Computed values

crystal & symmetry & system & theory & remark & result & measured \\
\hline
InAlAsP & Pmm2 & - & LDA & - & atomic volume 23.5 Å³ per atom & - \\
AlCuTa$_2$ & Pmmm & - & revTPSS & doubtful & mean Fermi speed 3.747 10⁵ m/s & - \\
BrF$_6$Na & R$\bar{3}$ & - & vdW-DF-C09 & without LO-TO splitting & highest Γ-point phonon frequency 536 cm-1 & - \\
CdO$_4$S & F$\bar{4}$3m & pressure: 1.5 GPa & rSCAN & - & computed minimum vertical band gap 4.128 eV & - \\
Al$_2$BiLaO$_6$ & P4$_2$/mcm & pressure: 12 GPa & r²SCAN & - & reciprocal of the direction-averaged inverse hole effective mass 0.782 mₑ & - \\
Cu$_5$La$_2$Ni$_5$ & Amm2 & -3% equibiaxial strain in (001) & PBE & - & unit cell dimension a 7.881 Å; length of lattice vector b 4.931 Å; c lattice constant 9.031 Å; ρ$_{calc}$ 8.413 g/cm^3; ⟨d$_{NN}$⟩ 2.517 Å; min. Ni–1NN distance 2.438 Å & - \\
Ga4PAs2Sb & P3m1 & - & MACE-MPA-0+D3(BJ) (machine-learned potential) & - & formation energy -0.25 eV per atom & - \\
Cl$_2$Pb & - & sheet, in the PbBr$_2$ lattice & optB88-vdW & - & effective mass of electrons 0.47 mₑ & - \\
W2MoSi6 & C222 & +1% biaxial strain in the (001) plane, other dimensions held & LDA & doubtful: it includes the strain energy of another functional's geometry & strain energy E$_s$ 9.704 meV/atom & - \\
AuGeLu & P6$_3$mc & -0.5% strain applied along the [0001] axis & PBEsol & - & atomic volume 19.5 Å³ per atom & unstrained AuGeLu (P63mc): volume = 19.68 Å³/atom (diffraction) \\
Al$_8$BaZr & C2/m & +1.2% strain applied along the [010] axis & r²SCAN & - & maximum distance from Al to its first-shell neighbors 3.303 Å; average transverse strain -0.340 % & - \\
Hg$_5$Mg$_3$S$_7$Se & P3m1 & - & MACE-MPA-0 (machine-learned potential) & - & atomic volume 26.0 Å³ per atom & - \\
Ba$_3$S$_6$W & Fm$\bar{3}$m & - & PET-MAD-S 1.6 (machine-learned potential) & without LO-TO splitting & highest Γ-point phonon frequency 462 cm-1 & - \\
arsenopyrite-type RuSSb & - & - & PBEsol & - & unit cell dimension a 6.177 Å; length of lattice vector b 6.108 Å; c lattice constant 6.185 Å; ρ$_{calc}$ 7.815 g/cm^3; ⟨d$_{NN}$⟩ 2.402 Å; interaxial angle β in the conventional cell 111.8 degrees & density = 7.76 g/cm³ (arsenopyrite type, 298 K, X-ray density) \\
AsGa$_4$P$_2$Sb & Cm & - & PET-MAD-S 1.6 (machine-learned potential) & - & atomic volume 22.9 Å³ per atom & - \\
α-Cl$_9$Cs$_3$Sb$_2$ & P321 & pressure: 4 GPa & PBEsol & - & computed energy gap 1.85 eV & Cl9Cs3Sb2 (P321) at ambient pressure: optical gap = 2.96 eV (powder, diffuse reflectance) \\